ordered In<sub>0.4</sub>Sc<sub>0.2</sub>Al<sub>0.4</sub>N (No. 160), on the lattice of In2GaAl2N5
functional: DSH
computed VBM–CBM gap: 2.74 eV

Ca2BiSbO6 (R-3), at 2 GPa
functional: r2SCAN
computed VBM–CBM gap: 3.19 eV

SrAl<sub>2</sub>S<sub>4</sub> (strontium aluminum sulfide) (No. 97)
functional: GW (G0W0 from HSE06)
computed VBM–CBM gap: 5.69 eV

NbZrS<sub>3</sub>Te (No. 156)
functional: r²SCAN+D3(BJ)
computed VBM–CBM gap: 0.00 eV

Cd<sub>5</sub>ZnS<sub>4</sub>Te<sub>2</sub> (No. 156)
functional: HSE06
computed VBM–CBM gap: 0.68 eV

In3Al2P4Sb (R3m)
functional: M05
computed VBM–CBM gap: 1.72 eV

KRbTeSe (P3m1)
functional: PBEsol
computed VBM–CBM gap: 0.22 eV

Zr<sub>6</sub>CSb (No. 148)
functional: HISS+SOC
computed VBM–CBM gap: 0.00 eV

ordered Ba<sub>0.5</sub>Ca<sub>0.5</sub> (No. 194), on the lattice of BaSr
functional: HSE06
computed VBM–CBM gap: 0.00 eV

ordered Ga<sub>0.5</sub>Al<sub>1.5</sub>AsBi (No. 156), on the lattice of GaAl3As2Sb2
functional: HSE06
computed VBM–CBM gap: 0.00 eV

Nb-Ru compound NbRu<sub>7</sub> (No. 187)
functional: PBEsol
computed VBM–CBM gap: 0.00 eV

vacancy-ordered double perovskite Rb<sub>2</sub>PtBr<sub>6</sub> (No. 225)
functional: HSE06
computed VBM–CBM gap: 2.40 eV

InGa<sub>5</sub>Se<sub>6</sub> (indium gallium selenide) (No. 8)
functional: r²SCAN+D3(BJ)
computed VBM–CBM gap: 1.59 eV

alpha-WB (I41/amd)
functional: HISS
computed VBM–CBM gap: 0.00 eV
observed: band gap 0 eV (a metal, no gap)

ordered In<sub>0.2</sub>Ga<sub>0.8</sub>P<sub>0.2</sub>As<sub>0.8</sub> (No. 160), at 2 GPa
functional: DD-RSH-CAM
computed VBM–CBM gap: 1.07 eV

Ti3Mn (Immm), at 4.5 GPa
functional: HSE06
computed VBM–CBM gap: 0.00 eV

FrFeF<sub>6</sub> (francium iron fluoride) (No. 166)
functional: r²SCAN+rVV10
computed VBM–CBM gap: 2.33 eV

ordered In<sub>0.5</sub>Ga<sub>0.5</sub>F<sub>3</sub> (No. 148)
functional: SCAN
computed VBM–CBM gap: 5.34 eV

Sr-Cd-Bi compound Sr<sub>2</sub>CdBi<sub>2</sub> (No. 36)
functional: HSE06
computed VBM–CBM gap: 0.46 eV

LiLaO<sub>2</sub> (lithium lanthanum oxide) (No. 166)
functional: HSE06
computed VBM–CBM gap: 4.55 eV

Ba-Rh-Sn compound BaRh<sub>2</sub>Sn (No. 166), +1.5% uniaxial strain along [0001]
functional: TM
computed VBM–CBM gap: 0.00 eV

Hf2Si (I4/mcm), +2.4% biaxial strain in the (001) plane
functional: HSEsol
computed VBM–CBM gap: 0.00 eV

Sc-Nb-Cr compound ScNbCr<sub>4</sub> (No. 216)
functional: HSE06
computed VBM–CBM gap: 0.00 eV

AgVO<sub>3</sub> (silver vanadium oxide) (No. 8)
functional: HSE06
computed VBM–CBM gap: 3.23 eV

PbO (Pnma), -1% biaxial strain in the (100) plane
functional: LDA (VWN)
computed VBM–CBM gap: 1.65 eV
observed: unstrained PbO (phase not stated): band gap 2.8 eV

ScRuRh<sub>2</sub>B (scandium ruthenium rhodium boride) (No. 123)
functional: PBEsol
computed VBM–CBM gap: 0.00 eV

ilmenite-type ZnSiO3 (R-3)
functional: r²SCANh
computed VBM–CBM gap: 5.69 eV

Cr-Pd-Zn compound CrPd<sub>2</sub>Zn (No. 69)
functional: HSE06
computed VBM–CBM gap: 0.00 eV

YInCu<sub>2</sub>O<sub>4</sub> (yttrium indium copper oxide) (No. 166), 2 + 2 superlattice
functional: PBEsol
computed VBM–CBM gap: 0.51 eV

Hf-Ir-Ga compound HfIr<sub>2</sub>Ga (No. 139), -2.4% biaxial strain in the (001) plane
functional: HSE03+SOC
computed VBM–CBM gap: 0.00 eV

MgHg2Zn5Se8 (P3m1)
functional: M06-2X
computed VBM–CBM gap: 3.74 eV

ordered Sr<sub>0.2</sub>Ca<sub>0.8</sub>O (No. 12), -1.6% biaxial strain in the (001) plane
functional: HSE06
computed VBM–CBM gap: 5.12 eV